Calculated properties

crystal, symmetry, case, functional, remark, result, experiment
PdHg, "Pm-3m, cubic", -, r2SCAN, -, "width of the energy window where the principal components of Re ε differ in sign 0.00 eV; C*ab 8; color coordinate L* 76; redness (a*) 2; color coordinate b* 7; minimum principal-axis plasma energy ħω_p,min 7.14 eV", -
NH4GaF4, I-4c2, -, r2SCAN+D4, -, formation enthalpy -1.78 eV atom⁻¹, -
NbOBr3 (niobium(V) oxybromide), "P-42_1m, tetragonal", -, r2SCAN+rVV10, -, total magnetic moment per atom 0.00 μB/atom, -
Ga2Al4O9, C2/c, "temperature: 300, bands: hse06, carriers: holes, doping: 19", "strained cells' levels (r2SCAN, without spin-orbit coupling)", -, DP constant for holes 1.5 eV, -
Cr(SH)S, "R3m, rhombohedral", -, r2SCAN+rVV10, -, formation enthalpy -0.69 eV atom⁻¹, -
Rb2ZnO2, "I4/mmm, tetragonal", "gap: HSE06, wavelength: 291, thickness: 500", "r2SCAN+rVV10 with independent particles and HSE06's gap, where absorption reaches 1 per μm", 0.92 eV above the gap, threshold energy hν for an absorption coefficient of 1 per micron 4.36 eV, -
Cs3GaF6, I4/m, -, r2SCAN, -, crystallographic density Dx 4.68 g/cm³; energy relative to the most stable decomposition products 10 meV/atom; atomisation energy per atom 4.06 eV atom⁻¹, -
MgGa2, "I4_1/amd, tetragonal", -, r2SCAN, -, α_sol (flat surface) 12 %; quasi-static Q_LSPR (−ε1/ε2) at 633 nm 2.05; reflectivity at 633 nm 88 %; visible light transmittance of a film 10 nm thick 12 %, -
GaPO4, C2221, -, r2SCAN, -, total magnetic moment per atom 0.00 μB/atom, -
CuCdSb, "F-43m, cubic", -, r2SCAN+rVV10, -, α_sol (flat surface) 44 %; quasi-static Q_LSPR (−ε1/ε2) at 633 nm 0.00; reflectivity at 633 nm 54 %; visible light transmittance of a film 10 nm thick 9 %; reflectivity difference ΔR between polarisations at λ = 633 nm 0 points; avg. imaginary dielectric constant from band-to-band transitions (800–2500 nm) 6.8, -
KCaPt6B2, P6/mmm, -, r2SCAN, -, crystallographic density Dx 13.61 g/cm³; energy relative to the most stable decomposition products 20 meV/atom; atomisation energy per atom 5.53 eV atom⁻¹; N(EF) 0.25 per eV per atom, -
Mg3TiC, "P4/mmm, tetragonal", -, "r2SCAN, from the optical spectrum", -, plasma frequency ωp of the free electrons 3.85 eV, -
SrCoSn3, "I4mm, tetragonal", -, PBEsol with the coupling to phonons, -, Sommerfeld constant γ 7.17 mJ/(mol K²), -
CaRh2B2, "Fddd, orthorhombic", -, r2SCAN, -, formation enthalpy -0.70 eV atom⁻¹, -
K3Ba5Cu10Te16, "P4mm, tetragonal", "wavelength: 555, thickness: 200", r2SCAN, -, "minimum principal-axis plasma energy ħω_p,min 0.03 eV; ratio of the second-largest to the largest principal plasma energy 1; width of the transparency window above the lowest plasmon 0.00 eV; reflectivity at 555 nm 23 %; quasi-static Q_LSPR (−ε1/ε2) at 555 nm 0.00; color coordinate L* 55", -
Na2Ti6O13 (sodium hexatitanate), "C2/m, monoclinic", -, r2SCAN, -, atomic volume 12.2 Å3/atom, volume = 12.20 Å³/atom (diffraction)
HfZnAl2, "P3_121, trigonal", -, r2SCAN, -, bulk resistivity at room temperature 7.8 μΩ·cm, -
TiHO, "Pmmn, orthorhombic", -, rev-vdW-DF2, -, total magnetic moment per atom 0.00 μB/atom, -
ReOs3, P63/mmc, -, isotropic Eliashberg theory in PBEsol, -, isotropic Migdal–Eliashberg critical temperature 0.1 K, -
TlSe (thallium monoselenide), "P-3m1, trigonal", -, r2SCAN, -, atomic volume 27.6 Å3/atom, TlSe (I4/mcm): volume = 28.02 Å³/atom (diffraction)
PtBeZn, "Cmcm, orthorhombic", element: Be, "a learned potential, harmonic, on a structure that the potential relaxed and DFT didn't", -, "wavenumber of the lowest-lying q = 0 optical phonon computed with an ML potential (negative for an unstable mode) 69 cm-1; ML-potential frequency of the top Gamma-point phonon excluding the LO shift 633 cm-1; minimum phonon frequency over cell-doubling q-points with a machine-learned interatomic potential (negative values denote imaginary frequencies) -27 cm-1; most negative phonon frequency (MLIP, 0 if no imaginary modes) -27 cm-1; upper limit of the phonon spectrum predicted by an ML potential 649 cm-1", -
Bi(TeO3)F, "P2_1/c, monoclinic", -, r2SCAN+D4, -, static k value 19.7, -
NdAuAs2, "Pnma, orthorhombic", element: Au, r2SCAN, -, mean screening shift of the Au 4f7/2 core level 0.20 eV, -
LiF (lithium fluoride), "P4_2/mnm, tetragonal", -, HSE06, -, theoretical min. direct gap 9.84 eV, LiF (Fm-3m): band gap = 13.6 eV (direct)